Compound  Symmetry  Case  expt.  Theory  Remark  Result
Ta2GaCl6  C2/m  -1% biaxial strain in the (001) plane  -  rev-vdW-DF2  -  electronic density of states near the Fermi level (within about 0.2 eV) 0.179 states/eV per atom; strain energy 1.518 meV/atom; mean in-plane stress σ∥ (positive = tensile) -0.804 GPa
Ca2CrO4  I4/mmm, No. 139  applied [110]–[001] shear of +4.5%  -  DFT (LDA)  -  electronic density of states near the Fermi level (within about 0.2 eV) 0.332 states/eV per atom; spin polarization P close to the Fermi level 85.01 %; highest spin magnetic moment among all atomic sites 1.584 Bohr magnetons
Fe3Co3Pt4  P3m1, No. 156  -  -  r2SCAN+rVV10  -  electronic density of states near the Fermi level (within about 0.2 eV) 0.786 states/eV per atom; spin polarization P close to the Fermi level -48.31 %; highest spin magnetic moment among all atomic sites 3.125 Bohr magnetons
CrIr2  C2/m  -  -  r2SCAN+rVV10  -  electronic density of states near the Fermi level (within about 0.2 eV) 0.892 states/eV per atom
La2Sb  I4/mmm  +1.2% biaxial strain in the (001) plane  -  DFT-PBEsol  -  electronic density of states near the Fermi level (within about 0.2 eV) 1.400 states/eV per atom; strain energy 2.641 meV/atom; mean in-plane stress σ∥ (positive = tensile) 1.183 GPa
YZr4TiGe4  P4/m, No. 83  -  -  DFT-r2SCAN  -  electronic density of states near the Fermi level (within about 0.2 eV) 0.884 states/eV per atom; arithmetic mean of the Voigt and Reuss shear moduli 73.29 GPa; modulus of elasticity (Hill average) 182.0 GPa; elastic modulus C11 221.8 GPa; elastic modulus C12 66.24 GPa; elastic modulus C13 75.09 GPa
KCo2Se2  I4/mmm  -  ordered moment 0.6 μB (for Co, give or take 0.1, at 3.5 K, by neutron diffraction, on a powder)  MS-PBEl  doubtful: it relaxed to a cell whose proportions differ from the given one's by over 8%  electronic density of states near the Fermi level (within about 0.2 eV) 0.382 states/eV per atom; spin polarization P close to the Fermi level 0.52 %; highest spin magnetic moment among all atomic sites 2.129 Bohr magnetons
Au  Cmcm, No. 63  -  -  DFT-HSE06  doubtful  electronic density of states near the Fermi level (within about 0.2 eV) 0.245 states/eV per atom; mean magnitude of the group velocity on the Fermi surface 15.80 10⁵ m/s
W2CoNi2Si4  P3m1, No. 156  -  -  SCAN  -  electronic density of states near the Fermi level (within about 0.2 eV) 0.286 states/eV per atom
TaSb  P213, No. 198  lattice parameters set to ScSb values  -  r2SCAN-L  -  electronic density of states near the Fermi level (within about 0.2 eV) 1.090 states/eV per atom
SrLiSn  P-6m2, No. 187  -  -  DFT-r2SCAN  -  electronic density of states near the Fermi level (within about 0.2 eV) 0.241 states/eV per atom
Y3Au2Cu3  P-62m, No. 189  -  -  SG4  -  electronic density of states near the Fermi level (within about 0.2 eV) 0.799 states/eV per atom